B2 PbS by r2SCAN+D3(BJ) → atomic volume 23.5 Å³/atom; vs measured: PbS (Fm-3m): volume = 25.91 Å³/atom (150 K, diffraction)
Nb₃Cr₃C₂N₄ (space group P3m1) by TPSS (remark: doubtful: it includes the strain energy of another functional's geometry) → formation enthalpy -0.57 eV per atom
Sc4GaC2Sb (space group P-6m2) by r²SCAN → formation enthalpy -0.80 eV per atom
SrCu₂O₄ (strontium copper oxide) (space group I4₁/a), +3.6% [110]/[001] shear strain by HSE → computed energy gap 2.20 eV
Ba₂WO₅ (barium tungsten oxide) (space group Pnma), +0.75% [001]/[100] shear strain by HSE → average nearest-neighbor distance 2.087 Å, minimum distance from Ba to its nearest neighbors 2.596 Å, longest Ba–X distance (X = first-shell neighbor) 3.003 Å
Pb3Cl4Br2 (space group P-3m1) by LDA (remark: doubtful: it includes the strain energy of another functional's geometry) → formation enthalpy -1.24 eV per atom
HfTa₂SiC₃ (space group R3m) by GGA-PBEsol → average DOS within approximately ±0.2 eV of the Fermi level 0.429 states/eV per atom
Hf₂Ge₂TiO₁₀ (space group R3m) by MS1 (remark: doubtful: it includes the strain energy of another functional's geometry) → formation enthalpy -2.41 eV per atom
intermetallic SrPd₂In (space group Pmma), +2% biaxial strain in (001), no Poisson relaxation by vdW-DF-cx → average DOS within approximately ±0.2 eV of the Fermi level 0.410 states/eV per atom
Pt₄GeS₅ (space group R3̄m) by PET-OMat-S (machine-learned potential) → bulk modulus 114 GPa
CdZrO₃ (cadmium zirconium oxide) (space group Pnma), at 5 GPa by DD-RSH-CAM → computed smallest direct gap 5.107 eV
intermetallic Ni₃Co₄Ga (space group P4/mmm) by r²SCAN → net magnetization 1.10 μ_B/atom